DFT results

Calculations on MnP-type NiSi with r2SCAN yield an a of 5.131 Å, a unit-cell parameter b of 3.327 Å, a unit cell dimension c of 5.575 Å, a crystal density of 6.057 g/cm³, a mean distance to the closest neighbouring atom of 2.264 Å and a separation of the closest pair of atoms of 2.264 Å. When it is measured, a = 5.15, b = 3.35, c = 5.6 Å (powder, X-ray diffraction, on the paper's own axes) and the density is 5.99 g/cm³.